DFT results

* hexagonal Ir3Ni3Ge2Si (P-62m, #189): MACE-MPA-0 (machine-learned potential) C44 76.91 GPa, Poisson's ratio (Hill) 0.382, longitudinal wave velocity of the polycrystalline aggregate 4.818 km s⁻¹, polycrystalline transverse sound velocity 2.108 km s⁻¹, Debye temperature from elastic wave velocities 301.6 K
* monoclinic Na2Se5 (C2/m, #12): r2SCAN electron effective mass 0.26 mₑ
* orthorhombic ordered Cs0.5Rb0.5NaTiO3 (Amm2, #38): MACE-MPA-0 (machine-learned potential) (remark: doubtful: the cell and its end members may not have kept one structure) mixing enthalpy with respect to Cmcm CsNaTiO3 and Cmcm RbNaTiO3 3.045 meV atom⁻¹
* tetragonal LiBSe2 (I-42d, #122): PBEsol (remark: without LO-TO splitting) highest phonon wavenumber at q = 0 (without LO–TO splitting) 613 1/cm
* ZrAg5 (P4/mmm): r2SCAN ρab (phonon-limited, 300 K) 16.86 μΩ cm, ρc (phonon-limited, 300 K) 28.40 μΩ cm, total EPC strength λ 0.585, electron MFP at 300 K 8.997 nm
* tetragonal NiCuIn4 (P4/mmm, #123), in the unit cell of NiAgIn4: r2SCAN D(E) averaged from about 0.2 eV below to about 0.2 eV above EF 0.386 states/eV per atom
* monoclinic ordered Zr0.5Ti0.5Ta2Mo3 (C2/m, #12), at p = 5 GPa: PBEsol lowest Γ-point phonon frequency excluding acoustic modes (imaginary reported as negative) 111.7 1/cm
* rhombohedral RbRhO2 (R-3m, #166): r2SCAN volume 13.6 Å3/atom
* orthorhombic PtAg5 (Cmmm, #65): HSE06 volume 17.1 Å3/atom
* monoclinic Ca3HfZr2Bi6 (C2/m, #12): PBEsol volume 28.8 Å3/atom
* CsCl-type PdLi: BEEF-vdW volume 13.7 Å3/atom; vs experiment: volume = 13.31 Å³/atom (diffraction)
* tetragonal MgY2SnN4 (I-42m, #121): PBEsol C13 104.3 GPa, C33 127.6 GPa, C44 46.66 GPa, Poisson's ratio (Hill) 0.368, longitudinal wave velocity of the polycrystalline aggregate 5.705 km s⁻¹, polycrystalline transverse sound velocity 2.607 km s⁻¹